Computed values

1. O7SrTa2Tl2 [C2/m]: r2SCAN+rVV10 calculated SOC-corrected minimum direct gap 2.72 eV
2. K2Ca2US6 [C2/m]: r2SCAN+rVV10 calculated SOC-corrected minimum direct gap 1.16 eV
3. Hf2Na6O7 [P-1]: r2SCAN calculated SOC-corrected minimum direct gap 3.47 eV
4. AuCuGa2Se4 [I-4]: r2SCAN calculated SOC-corrected minimum direct gap 0.13 eV
5. Ac2InS6Sc [P21/c]: r2SCAN calculated SOC-corrected minimum direct gap 1.97 eV
6. AlO12P4Tl [C2/m]: r2SCAN calculated SOC-corrected minimum direct gap 5.49 eV
7. Cl2H8N2O2Pt [P21/m]: r2SCAN+rVV10 calculated SOC-corrected minimum direct gap 2.85 eV
8. CdCl6PbSr [P42nm]: r2SCAN+rVV10 calculated SOC-corrected minimum direct gap 3.63 eV
9. C7H13Br3OTe [P-1]: r2SCAN+rVV10 calculated SOC-corrected minimum direct gap 2.86 eV
10. SrSn2Cl6·5H2O [C2/c]: r2SCAN+rVV10 calculated SOC-corrected minimum direct gap 4.21 eV
11. Br8GeK3Tl3 [R-3m]: r2SCAN+rVV10 calculated SOC-corrected minimum direct gap 3.17 eV
12. ClI3 [Cmc21]: r2SCAN+rVV10 calculated SOC-corrected minimum direct gap 1.23 eV
13. C10H16Cu2I2NP [P-1]: r2SCAN+rVV10 calculated SOC-corrected minimum direct gap 2.03 eV
14. NASICON-type As3Hf2NaO12: r2SCAN calculated SOC-corrected minimum direct gap 4.97 eV
15. AuCsPRb [P21/m]: r2SCAN+rVV10 calculated SOC-corrected minimum direct gap 0.96 eV
16. HgAsO3 [P-31m]: r2SCAN calculated SOC-corrected minimum direct gap 2.10 eV
17. Rb2PbHgF6 [Fm-3m]: r2SCAN calculated SOC-corrected minimum direct gap 3.07 eV
18. BiInO6Sr2 [Pn-3]: r2SCAN calculated SOC-corrected minimum direct gap 1.25 eV
19. C10H10Cl4I2N2O2U [C2/m]: r2SCAN+rVV10 calculated SOC-corrected minimum direct gap 2.07 eV
20. Br8PtSr2 [C2/m]: r2SCAN+rVV10 calculated SOC-corrected minimum direct gap 1.57 eV
21. InO6ScW [P-31c]: r2SCAN calculated SOC-corrected minimum direct gap 3.18 eV
22. Ba3Hf2O9Pb [P-3m1]: r2SCAN calculated SOC-corrected minimum direct gap 3.69 eV
23. BiO4Ta [Cm]: r2SCAN calculated SOC-corrected minimum direct gap 3.58 eV [measured: BiO4Ta (P-1): band gap 2.77 eV (powder, UV-visible diffuse reflectance)]
24. AuRbTe2 [P4/mbm]: r2SCAN+rVV10 calculated SOC-corrected minimum direct gap 1.12 eV